Calculated properties

| crystal | space group | system | method | remark | result | experiment |
|---|---|---|---|---|---|---|
| Ca2MgPt4Al3 | P-4m2 | - | MACE-MPA-0 (machine-learned potential) | - | lowest optical phonon at the zone centre (negative if imaginary) 44.99 cm⁻¹ | - |
| RuMn2Al3 | P4/mmm | - | PBEsol | - | volume 12.8 Å³ per atom | - |
| BN (boron nitride) | P-6m2 | [1-100] axis strained by +3%, remaining dimensions unchanged | GFN1-xTB (tight binding) | doubtful | mean electron effective mass 1.39 electron masses | - |
| SnHg3Se4 | I-42m | - | MS-PBEl | doubtful: it includes the strain energy of another functional's geometry | formation energy -0.15 eV per atom | - |
| ScGeNO2 | Imma | - | PBEsol | - | volume 10.0 Å³ per atom | - |
| Heusler TiCo2Al | - | +2% uniaxial deformation along [001] | LDA | doubtful | energy relative to the unstrained cell 1.046 meV/atom; uniaxial stress, positive in tension 0.037 GPa | - |
| In2CN2O2 | P-3m1 | - | r²SCAN | - | lowest optical phonon at the zone centre (negative if imaginary) 97.09 cm⁻¹ | - |
| CuSiPS | R3m | - | MACE-MPA-0+D3(BJ) (machine-learned potential) | - | volume 17.3 Å³ per atom | - |
| Cd3Zn4SSe6 | Cm | - | Stillinger-Weber (force field) | without LO-TO splitting | highest zone-center phonon frequency 426 cm⁻¹ | - |
| Mn2NiGaN | P4/mmm | - | PBEsol | - | orbital moment of the most magnetic element 0.005 μB; Poisson's ratio (Hill average) 0.313; longitudinal speed of sound in a polycrystal 6.586 km/s; transverse speed of sound in a polycrystal 3.433 km/s; elastic Debye temperature 521.7 K | - |
| titanite-type CaGe2O5 | C2/c | under biaxial strain of -2.4% in the (100) plane | PET-OMat-S+D3(BJ) (machine-learned potential) | - | volume 11.2 Å³ per atom | unstrained CaGe2O5 (P1): volume = 11.28 Å³/atom (diffraction) |
| Ag2CdSiSe4 | Pmn21 | - | MACE-MPA-0+D3(BJ) (machine-learned potential) | - | shear modulus (Hill average) 9.79 GPa; Young's modulus (Hill average) 27.55 GPa; Poisson's ratio (Hill average) 0.407; longitudinal speed of sound in a polycrystal 3.370 km/s; transverse speed of sound in a polycrystal 1.334 km/s; elastic Debye temperature 153.2 K | - |
| Fe3Co4Ge2 | P-3m1 | - | PBEsol | - | formation energy -0.17 eV per atom | - |
| Hf3Si2 | P4/mbm | - | r²SCAN+SOC | - | formation energy -0.85 eV per atom | - |
| Fe2Co5Ni | I4/mmm | - | LDA | - | volume 10.2 Å³ per atom | - |
| LuSi2 | I41/amd | - | r²SCAN+D3(BJ) | - | volume 17.9 Å³ per atom | LuSi2 (P6/mmm): volume = 16.44 Å³/atom (diffraction) |
| cubic perovskite TlNiF3 | Pm-3m | -2% biaxial strain in the (110) plane | MACE-MPA-0 (machine-learned potential) | - | energy relative to the unstrained cell 4.694 meV/atom; mean in-plane stress, positive in tension -2.728 GPa | - |
| NiSe2 (nickel diselenide) | P-3m1 | - | r²SCAN+rVV10 | - | density 6.606 g/cm³; mean distance to the nearest neighbour 2.382 Å; lattice constant a 3.543 Å; lattice constant c 5.010 Å; shortest distance from Ni to another atom 2.382 Å | NiSe2 (Pa-3): density = 6.7948 g/cm³ (300 K) |
| Ag2CuPS4 | Fmm2 | - | MACE-MPA-0 (machine-learned potential) | - | energy relative to the I-4 order 30.42 meV/atom | - |
| HfZr2NiSi4 | Pm | - | LDA | - | density of states within about 0.2 eV of the Fermi level 0.554 states/eV per atom | - |
| NbNi3 | Pmmn | - | BEEF-vdW | - | density of states within about 0.2 eV of the Fermi level 0.650 states/eV per atom | - |
| zincblende gallium(III) nitride | - | +1.6% uniaxial deformation along [110] | HSE06 | - | theoretical band gap 2.94 eV | unstrained GaN (zincblende, F-43m): band gap = 3.3 eV (0 K) |
| Na2ZrSO6 | R-3 | - | PBEsol | - | lowest optical phonon at the zone centre (negative if imaginary) 44.77 cm⁻¹; mean electronic relative permittivity 4.292; long-wavelength refractive index (mean over directions) 2.072; birefringence (extraordinary less ordinary index) 0.001 | - |
| Au2Ni3B2 | C2/m | - | PET-OMat-S (machine-learned potential) | - | volume 11.2 Å³ per atom | - |